formula, space group, system, theory, remark, result, experiment
HfV₃C₄, No. 166, -, MACE-MPA-0 (machine-learned potential), -, elastic constant C44 218.2 GPa; Poisson's ratio (Hill average) 0.259; longitudinal speed of sound in a polycrystal 8.280 km/s; transverse speed of sound in a polycrystal 4.722 km/s; elastic Debye temperature 728.8 K, -
MgSnF6, R-3, "Bi substituting for Sn, 1 in 4", HLE16, -, calculated widest gap near the Fermi level 4.145 eV; calculated gap between filled and empty levels 0.622 eV, -
HfSn₂GeO₈, No. 115, "V_O⁰ (next to 1 Hf and 2 Sn), 24-atom cell, chemical potentials of the pure elements", MACE-MPA-0 (machine-learned potential), -, formation energy 3.92 eV, -
Mn₂CoZn, -, "thin (110)-oriented layer, ~8 Å thick, outermost Zn replaced by Ge", PBEsol, doubtful, magnetic moment 1.10 μB/atom, -
ordered Sn₀.₁Si₀.₉, No. 82, "V_Sn⁰, calculated in a cell of 40 atoms", vdW-DF-C09, "doubtful: the moment doesn't fit the electron count, so bands are partly filled on this k-mesh", net spin moment of the cell 1.759 μB; largest spin moment on one atom 0.249 μB, -
(100)-oriented BaRhB surface, No. 129, 9.7 Å slab, r2SCAN, doubtful, density of states within about 0.2 eV of the Fermi level 0.654 states/eV per atom, -
WPt₂Cu, No. 123, -, r2SCAN, -, density of states within about 0.4 eV of the Fermi level 0.478 states/eV per atom, -
Hf4ZrC2N3, C2/m, "(110) surface, 9.1 Å film", PET-OMAD-S (machine-learned potential), -, surface energy 3.32 J/m2, -
Ga2Al3BAs6, Cm, -, PBEsol, -, calculated widest gap near the Fermi level 0.487 eV; calculated gap between filled and empty levels 0.487 eV, -
(010)-oriented Mo₂C surface, No. 58, 7.8 Å slab, optB88-vdW, -, density of states within about 0.2 eV of the Fermi level 0.824 states/eV per atom, -
Pd₅Ni₂, No. 139, -, PBEsol+DMFT, -, largest lasting moment of a d shell in the paramagnet 0.576 μB; largest instantaneous moment of a d shell 1.069 μB; mass enhancement of the quasiparticles 1.802, -
(101)-oriented FePt₅Zn₄ surface, No. 123, 11.1 Å slab, PBEsol, -, surface energy 2.09 J/m2, -
TlInAl₂Po₄, No. 97, -, vdW-DF-cx, -, formation energy -0.25 eV/atom, -
(010)-oriented Hf₂Se₃ surface, No. 15, 11.1 Å slab, PBEsol, -, density of states within about 0.2 eV of the Fermi level 0.541 states/eV per atom, -
La₂Ir₄CuGa₃, No. 115, "Ga_Ir⁰ (site 1 of 3), calculated in a cell of 30 atoms", PBEsol, -, density of states within about 0.4 eV of the Fermi level 0.490 states/eV per atom, -
(010)-oriented NiSiSe surface, No. 29, 11.4 Å slab, LDA, -, ionization potential 5.47 eV, -
W3Mo, C2/m, "neutral W vacancy (site 3 of 3), 32-atom cell, Mo-rich", AM05, doubtful: it includes the strain energy of another functional's geometry, formation energy 3.84 eV, -
CuSbF₆, No. 225, "Bi_Sb, substituted fraction x = 1/4", r2SCAN, "doubtful: the cells may differ in a second way, such as a distortion that only some of them made, so their differences needn't come from the stated change", substitution energy -1.35 eV, -
KMg₄Sb₃, No. 123, -, HSE06, -, calculated widest gap near the Fermi level 1.238 eV; calculated gap between filled and empty levels 1.238 eV, -
(100)-oriented TiV₃ surface, No. 129, 8.9 Å slab, r2SCAN, -, surface energy 2.31 J/m2, -
Ta₃Zn₂N, No. 213, "P_N, substituted fraction x = 1/4", HSE06, doubtful: it includes the strain energy of another functional's geometry, substitution energy 2.18 eV, -
ordered Cd₀.₂₅Zn₀.₇₅Se₀.₅Te₀.₅, No. 160, -, r2SCAN+D4, -, formation energy -0.66 eV/atom, -
spinel Ni₂GeO₄, -, "Ta_Ge, substituted fraction x = 1/4", r2SCAN, -, net spin moment of the cell 15.04 μB; largest spin moment on one atom 1.629 μB, -
Ba3WO6, C2/m, "(010) surface, 9.1 Å film", PBEsol, -, electron affinity 2.81 eV, -
wurtzite ZnS, -, -, Stillinger-Weber (force field), -, volume 19.7 Å³/atom, volume = 19.81 Å³/atom (diffraction)
Sc5In4Ga, P4/mmm, "(101) surface, 9.4 Å film", HSEsol, -, calculated band gap 0.00 eV, -
La5As4Bi, I4/mmm, -, PBEsol, -, elastic constant C33 161.2 GPa; elastic constant C44 24.91 GPa; Poisson's ratio (Hill average) 0.257; longitudinal speed of sound in a polycrystal 4.186 km/s; transverse speed of sound in a polycrystal 2.394 km/s; elastic Debye temperature 255.2 K, -
Hf6TiN7, I4/mmm, "C substituting for N (site 3 of 4), 7.14% C", MS0, -, density of states within about 0.4 eV of the Fermi level 0.313 states/eV per atom, -
NaAlP₂Se₆, -, "As_P in a sheet, 7.14% As doping", r2SCAN, -, ionization potential 6.45 eV, -
LiCN4H2O, P-1, "sheet, 1 layer", rVV10, -, calculated smallest direct gap 4.262 eV, -
(100)-oriented FePtNi₂ surface, No. 139, 3.6 Å slab, r2SCAN, doubtful: it includes the strain energy of another functional's geometry, surface energy 2.33 J/m2, -
phi-AgIn₂, -, "Co_Ag, substituted fraction x = 1/8", r2SCAN, -, mean distance from the doped site to its 10 nearest neighbours 2.777 Å; change in volume per atom -2.821 %, -